compound, space group, case, lab value, method, remark, result
ordered K0.5Li0.5TaO3, R3, at 6 GPa, -, HSE06@PBE, -, theoretical minimum direct band gap 4.925 eV
TaGe2, P6222, +1.5% biaxial strain in the (0001) plane, -, DFT-PBEsol, -, strain component in the direction normal to (0001) -0.493 %
HfZr2NbO8, I-4, "[001] axis strained by -3%, remaining dimensions unchanged", -, DFT-PBE, doubtful, density of states within about 0.4 eV of the Fermi energy 0.327 states/eV per atom
BaInBi, P63/mmc, -, -, MACE-MPA-0 (machine-learned potential), without LO-TO splitting, highest-frequency Γ mode without LO–TO splitting 92 cm-1
ordered Sn0.2Ge0.8Se0.4Te0.6, I4mm, -, -, PET-OMat-S (machine-learned potential), -, atomic volume 27.5 Å³/atom
wurtzite LaN, -, -, -, hybrid DFT (HSE06), -, theoretical minimum direct band gap 2.424 eV
Mg3Bi2S2Cl8, C2/m, -, -, r2SCAN+rVV10, -, formation energy from the elements -1.42 eV atom⁻¹
InGaS3, R3c, -, -, RPBE, doubtful: it includes the strain energy of another functional's geometry, formation energy from the elements -0.40 eV atom⁻¹
Mn, Fm-3m, Fmmm symmetry prior to relaxation, "Mn (phase not stated): band gap = 0 eV (a metal, no gap)", rSCAN, -, theoretical energy gap 0.00 eV
hexagonal FeGe, -, nonmagnetic calculation, "FeGe (hexagonal kagome (CoSn type), P6/mmm): band gap = 0 eV (metallic, no gap)", DFT-PBEsol, -, theoretical energy gap 0.00 eV
ordered W0.5Mo0.5SSe, P-6m2, -, -, r2SCAN+D3(BJ)-ATM, -, c13 9.31 GPa; c33 43.49 GPa; c44 14.08 GPa; Hill-averaged Poisson ratio 0.214
ZnSnO3, R32, "input symmetry: R32, No. 155", -, DFT-PBEsol, -, c13 111.0 GPa; c33 246.3 GPa; c44 52.99 GPa; Hill-averaged Poisson ratio 0.351; aggregate compressional wave velocity V_P 6.037 km s⁻¹; S-wave velocity of the polycrystalline material 2.892 km s⁻¹
LuFe6Ge3Si3, P-6m2, "ε_[0001] = +0.8%, uniaxial", -, DFT-PBEsol, -, lattice parameter a 4.928 angstrom; cell length c 7.867 angstrom; ρ 8.151 g cm⁻³; average nearest-neighbour interatomic distance 2.439 angstrom; shortest Lu–X distance (X in the first shell) 2.712 angstrom; first-shell Lu bond distance (max.) 3.135 angstrom
LuCuO2, R-3m, at 1.5 GPa, -, MACE-MPA-0+D3(BJ) (machine-learned potential), -, atomic volume 14.2 Å³/atom
Cu2FeGeS4, I-42m, "ε_[001] = -1.6%, uniaxial", "unstrained Cu2FeGeS4 (I-42m): ordered moment = 3.5 μB (for Fe, 4.2 K, powder neutron diffraction)", DFT-PBE, not the ground state, "density of states within about 0.2 eV of the Fermi energy 0.232 states/eV per atom; spin polarization ratio near the Fermi energy -50.89 %; largest single-site spin moment (m_max) 2.993 Bohr magnetons; total energy per atom referenced to zero strain 0.853 meV atom⁻¹; uniaxial stress (+ tensile, − compressive) -0.914 GPa"
NaSn, P4/mmm, -, -, DFT-PBEsol, -, ρ 4.671 g cm⁻³; average nearest-neighbour interatomic distance 3.180 angstrom; lattice parameter a 3.180 angstrom; cell length c 4.981 angstrom; Sn-site bond length averaged over the 12 nearest neighbours 3.297 angstrom
Zr2SiGe, Pmn21, -3% biaxial strain in the (001) plane, -, PET-OMat-S (machine-learned potential), -, total energy per atom referenced to zero strain 29.38 meV atom⁻¹; mean biaxial stress (tension positive) -9.050 GPa
ZrGeSi2O8, P3, at 8 GPa, -, DFT-PBE, -, atomic volume 16.0 Å³/atom
Rb2TaNbS6, Fm-3m, -, -, revPBE, doubtful: it includes the strain energy of another functional's geometry, formation energy from the elements -0.90 eV atom⁻¹
Ba2LaNbO6, C2/m, -, volume = 16.10 Å³/atom (diffraction), SevenNet-0 (machine-learned potential), -, atomic volume 16.7 Å³/atom
VSe, Cmcm, -, -, DFT-PBE, -, largest single-site spin moment (m_max) 2.034 Bohr magnetons
ordered Hf0.5Ti0.5O2, Pmn21, at 10 GPa, -, optB88-vdW, doubtful, m_e* 1.49 mₑ
anti-Ruddlesden–Popper Ba4As2O, -, -, a = 5.125 Å, DFT-PBEsol, -, ρ 5.221 g cm⁻³; average nearest-neighbour interatomic distance 2.889 angstrom; lattice parameter a 5.152 angstrom; cell length c 17.13 angstrom; As-site bond length averaged over the 9 nearest neighbours 3.549 angstrom
SrPbHfTiO6, Pmm2, "ε_[100] = -1.2%, uniaxial", -, PET-MAD-S 1.6 (machine-learned potential), -, "total energy per atom referenced to zero strain 1.383 meV atom⁻¹; uniaxial stress (+ tensile, − compressive) -2.741 GPa"